Calculated properties

compound & space group & case & theory & remark & result & expt. \\
\hline
In4Ga3As6Sb & R3m & - & LDA & doubtful: it includes the strain energy of another functional's geometry & ΔH_f -0.2 eV/atom & - \\
orthorhombic SnSb2Se2Te2 & Imm2, no. 44 & - & GAM & doubtful: it includes the strain energy of another functional's geometry & ΔH_f 0.0 eV/atom & - \\
B2 FeAl & - & biaxially strained by +1.6% in the (111) plane, cell otherwise fixed & HSE06 & - & density of states within about 0.2 eV of the Fermi energy 0.338 states/eV per atom; spin polarisation of the electronic states near the Fermi level -45.42 %; largest atomic spin magnetic moment 2.570 μB & unstrained FeAl (Pm-3m): ordered moment 0 μB (for Fe) \\
tetragonal Ni2CoAl4 & P4/mmm, no. 123 & - & MACE-MPA-0 (machine-learned potential) & - & wavenumber of the lowest-lying optical phonon at the Brillouin zone centre (negative if imaginary) 146.8 cm^-1 & - \\
CH4Bi2O & P-421m & at 3 GPa & HSE06+D3(BJ) & - & calculated band gap 0.0 eV & - \\
trigonal MgCu5S5Se & P3m1, no. 156 & biaxially strained by -1.5% in the (0001) plane & r2SCAN & - & density of states within about 0.4 eV of the Fermi energy 0.658 states/eV per atom; strain energy 3.124 meV/atom; mean in-plane stress σ_∥ (positive = tensile) -1.748 GPa & - \\
BNH5Br & Cmc21 & - & MS0 & - & absorption edge at α = 10 μm⁻¹ 6.653 eV; 589 nm reflectivity 6.327 %; real refractive index (589 nm) 1.672; Im(ñ) at 589 nm 0.000; real refractive index (193 nm) 2.112; Im(ñ) at 193 nm 0.079 & - \\
trigonal Ir2Rh3Ag & P3m1, no. 156 & -1.5% [0001] uniaxial strain & PBEsol & - & density of states within about 0.2 eV of the Fermi energy 1.201 states/eV per atom; strain energy 3.333 meV/atom; applied uniaxial stress (σ > 0 for tension) -5.115 GPa & - \\
trigonal Zr3Pt2NiGe3 & P3m1, no. 156 & keeping the Ti3Pt2NiGe3 lattice & HSE06 & - & electron effective mass m* 0.91 m₀ & - \\
tetragonal V5MoC4 & P4/m, no. 83 & - & HSE06 & - & wavenumber of the lowest-lying optical phonon at the Brillouin zone centre (negative if imaginary) 159.1 cm^-1 & - \\
monoclinic Hf5S4Se6 & C2/m, no. 12 & - & TPSS & - & calculated E_g (direct) 0.794 eV & - \\
trigonal AcAgTeO6 & P312, no. 149 & - & r2SCAN & doubtful: a missing or small moment may come from starting with too little spin, or none & density of states within about 0.2 eV of the Fermi energy 0.895 states/eV per atom & - \\